Simulation summary

[r²SCAN] LiAg2H6 (P321) (remark: doubtful: it includes the strain energy of another functional's geometry): formation energy = 0.29 eV per atom
[r²SCAN] ordered Ni2Ge0.5Si0.5 (P-6m2) (remark: doubtful: it includes the strain energy of another functional's geometry): formation energy = -0.35 eV per atom
[SevenNet-0 (machine-learned potential)] Mg3O2Se (P-3m1): formation energy = -1.94 eV per atom
[GGA-PBEsol] TaMnB2 (Amm2): formation energy = -0.61 eV per atom
[GGA-PBE] Cu3ZnO4 (Pm-3m): formation energy = -0.65 eV per atom
[PBE+D3(BJ)] Hf3V2Se8Te2 (P3m1): formation energy = -0.91 eV per atom
[r²SCAN] Hf2TiNbN4 (Imma), Imma order with 62% unlike pairs: formation energy = -1.77 eV per atom
[PBE+U] ordered Sr0.5Ca0.5Cr2O4 (Immm): formation energy = -2.47 eV per atom
[GGA-PBE] MgY2Ni2 (P4/mbm): formation energy = -0.38 eV per atom
[DFT-LDA] GeGa2Te4 (R-3m): formation energy = -0.05 eV per atom
[DFT-LDA] Zr3HfO8 (P4/mmm): formation energy = -3.80 eV per atom
[GGA-PBE] ordered Ta0.5Nb0.5Mo (Cmm2) (remark: doubtful: it includes the strain energy of another functional's geometry): formation energy = -0.05 eV per atom
[DFT-LDA] MoVSTe3 (P3m1) (remark: doubtful: it includes the strain energy of another functional's geometry): formation energy = -0.47 eV per atom
[SevenNet-0 (machine-learned potential)] beta-Si3N4 (P63/m): formation energy = -1.15 eV per atom; vs observed: formation enthalpy = -828 kJ/mol (powder, 298.15 K, fluorine combustion calorimetry)
[r²SCAN+rVV10] ordered Ba0.5Sr0.5HfO3 (Amm2) (remark: doubtful: it includes the strain energy of another functional's geometry): formation energy = -3.80 eV per atom
[SevenNet-0 (machine-learned potential)] Cd3Sc2SiO8 (Cm): formation energy = -2.09 eV per atom
[r²SCAN] Cd2Bi (Fmmm) (remark: doubtful: it includes the strain energy of another functional's geometry): formation energy = 0.13 eV per atom
[GGA-PBE] rutile TaO2 (P4_2/mnm): formation energy = -2.59 eV per atom
[GGA-PBE] AuCuSn2 (P-3m1): formation energy = -0.12 eV per atom
[GGA-PBE] Cr3Fe3Bi2 (P-6m2): formation energy = 0.46 eV per atom
[AM05] Ba3In2O6 (I4/mmm) (remark: doubtful: it includes the strain energy of another functional's geometry): formation energy = -2.25 eV per atom
[MACE-MPA-0 (machine-learned potential)] IrNi3 (Pmm2): formation energy = 0.03 eV per atom
[AM05] BaFe2PbO6 (P4/mmm) (remark: doubtful: it includes the strain energy of another functional's geometry): formation energy = -1.62 eV per atom
[SevenNet-l3i5+D3(BJ) (machine-learned potential)] ZnO (F-43m): formation energy = -1.44 eV per atom; vs observed: ZnO (P63mc): formation enthalpy = -83.17 kcal/mol (powder, 298 K, inactive, BET 0.5 m2/g)